trigonal SiH (P-3m1) was studied in DFT (LDA), where its volume equals 15.0 Å³/atom. When it is measured, the volume is 17.15 Å³/atom (diffraction). Within HSE06@PBE, the (11-20) surface plane of hexagonal Li$_3$Sb (P6$_3$/mmc) (4.6 Å thick layer) is found to have a calculated smallest direct gap of 1.360 eV. Measurements on Li3Sb (Fm-3m) find a smallest direct gap of 3.1 eV (film, optical). trigonal Ga$_2$InPAs$_2$ (P3m1) was studied in PET-OMAD-S+D3(BJ) (machine-learned potential), where its volume equals 22.9 Å³/atom. Within DFT-PBE, the (11-20) surface plane of hexagonal CaKCO$_3$F (P-6m2) (12.9 Å thick layer) is found to have an ionization energy of 5.72 eV. Within DFT-r2SCAN, the (11-20) surface of BeGePAs (R3m) (9.5 Å film) is found to have an ionization energy of 5.23 eV. Within rev-vdW-DF2, the (11-20) surface plane of trigonal SnGe$_5$ (P3m1) (6.3 Å layer with hydrogen surface passivation) is found to have an ionization energy of 4.82 eV. A (110) slab of AlAs (~8 Å thick, outermost As replaced by P) was studied in DFT-r2SCAN, where its ionization energy equals 5.81 eV. cubic BiRbK$_2$ (Fm-3m) was studied in DFT-r2SCAN, where its volume equals 41.0 Å³/atom.